First-principles data

CaO₂ in I4/mmm, tetragonal
functional: HSE06@PBE
calculated smallest direct gap: 5.344 eV

ordered Sc₀.₅Al₀.₅N in R3̄m, rhombohedral, lattice parameters set to InAlN₂ values
functional: HSE06
calculated smallest direct gap: 3.925 eV

PbCd₅Se₆ in P3m1, trigonal, +2.4% biaxial (0001) strain at constant perpendicular cell length
functional: HSE06@PBE
calculated smallest direct gap: 1.446 eV

Cs4HfSnCl12 in R-3m, +3% biaxial strain in the (10-10) plane, other dimensions held
functional: HSE06@PBE
calculated smallest direct gap: 4.366 eV

GeBi₂Se₂Te₂, freestanding sheet
functional: PBE
calculated smallest direct gap: 0.924 eV

In₂Te₃ in Cc, monoclinic
functional: HSE06@PBE
calculated smallest direct gap: 1.140 eV
measured: In2Te3 (F-43m): smallest direct gap = 1.14 eV (298 K)

ordered GeS₀.₅Te₀.₅ in Pm, monoclinic, +0.8% (001) biaxial strain
functional: HSE06
remark: doubtful
calculated smallest direct gap: 0.509 eV

Cs₂SnF₆ in Fm3̄m, cubic
functional: HSE06@PBE
calculated smallest direct gap: 8.212 eV

Zn4Te3S in Cm
functional: HSE06@PBE
calculated smallest direct gap: 1.466 eV

Sn₃S₂Se₄ in P3m1, trigonal
functional: HSE06
calculated smallest direct gap: 1.701 eV

TiSiO4 in P-3m1, on the lattice of HfSiO4
functional: HSE06
calculated smallest direct gap: 4.118 eV

MgZnO2 in P3m1
functional: GW (G0W0@PBE)
calculated smallest direct gap: 3.243 eV
measured: MgZnO2 (alloy, P63mc): band gap = 4.5 eV (film)

α-AlF₃
functional: mBJ
calculated smallest direct gap: 11.18 eV
measured: band gap = 11.0 eV (approximate value)

ordered W₀.₇₅Mo₀.₂₅S₂ in P6̄m2, hexagonal, -1.5% (0001) biaxial strain
functional: HSE06@PBE
calculated smallest direct gap: 2.289 eV
measured: W0.75Mo0.25S2 (alloy, P63/mmc): optical gap = 1.9 eV (1 layer, reflectance contrast at room temperature)

Al₂Ga₂P₃As in Pm, monoclinic, uniaxial [100] strain of +0.8%
functional: r2SCAN+D4
calculated smallest direct gap: 1.753 eV

β-GaS in P6₃/mmc, hexagonal, -1.6% (0001) biaxial strain
functional: HSE06@PBE
calculated smallest direct gap: 2.955 eV
measured: unstrained GaS (P63/mmc): smallest direct gap = 2.92 eV (modulated reflectance at room temperature)

wurtzite AlN in P63mc
functional: GW (G0W0@PBE)
calculated smallest direct gap: 5.545 eV
measured: band gap = 6.02 eV (wurtzite, 298 K)

Sn₃Se₂S₄ in P1̄, triclinic
functional: HSE06@PBE
calculated smallest direct gap: 2.016 eV

CuBiSeCl₂ in Cmcm, orthorhombic, +2.4% biaxial (001) strain at constant perpendicular cell length
functional: r2SCAN+D3(BJ)
calculated smallest direct gap: 0.770 eV
measured: unstrained CuBiSeCl2 (Pnma): band gap = 1.33 eV (powder, 300 K, diffuse reflectance)

Ba₂LaSbO₆ in R3̄, rhombohedral, shear strain of +0.75% between the [11̄00] and [112̄0] directions
functional: PBEsol
calculated smallest direct gap: 4.050 eV

Sc₂GaAlO₆ in P6̄m2, hexagonal, -2.25% strain along the [11̄00] axis, no transverse cell relaxation
functional: B3LYP
calculated smallest direct gap: 5.657 eV

B₂Te₃ in R3̄c, rhombohedral
functional: vdW-DF
calculated smallest direct gap: 0.900 eV

Cu2O in Pn-3m
functional: GW (G0W0@PBE)
calculated smallest direct gap: 1.299 eV
measured: band gap = 2.1 eV (298 K)

ordered SnS₁.₅Se₀.₅ in P3m1, trigonal, +0.5% (0001) biaxial strain
functional: PBEsol+D3(BJ)
calculated smallest direct gap: 0.913 eV

gamma-Ni₂SiO₄, ferromagnetic (001) sheets with alternating magnetization
functional: LDA
calculated smallest direct gap: 0.473 eV

CuGaSeTe in I2₁2₁2₁, orthorhombic
functional: PBEsol+D3
calculated smallest direct gap: 0.309 eV
measured: CuGaSeTe (I-42d): band gap = 1.5 eV (film, optical transmittance and reflectance)

K₅AgSe₃ in P6̄2m, hexagonal
functional: r2SCAN+rVV10
calculated smallest direct gap: 1.486 eV

Cs₂Te₃ in Cmc2₁, orthorhombic
functional: PBE
calculated smallest direct gap: 0.666 eV

2H-SiC in P6₃mc, hexagonal, B4-type starting model
functional: PW91
calculated smallest direct gap: 3.990 eV
measured: SiC (cubic, F-43m): smallest direct gap = 6.0 eV (300 K)

Sn₃SSe₅ in P3m1, trigonal
functional: HSE06@PBE
calculated smallest direct gap: 1.389 eV
measured: Sn3SSe5 (alloy, P-3m1): optical gap = 1.41 eV (300 K, piezoreflectance)

ordered GeS₀.₅Se₀.₅ in R3m, rhombohedral
functional: HSE06@PBE
calculated smallest direct gap: 0.262 eV
measured: GeS0.5Se0.5 (alloy, Pnma): smallest direct gap = 1.38 eV (polarised absorption and photoreflectance)

c-HfO₂
functional: revPBE
calculated smallest direct gap: 3.855 eV
measured: HfO2 (phase not stated): smallest direct gap = 5.9 eV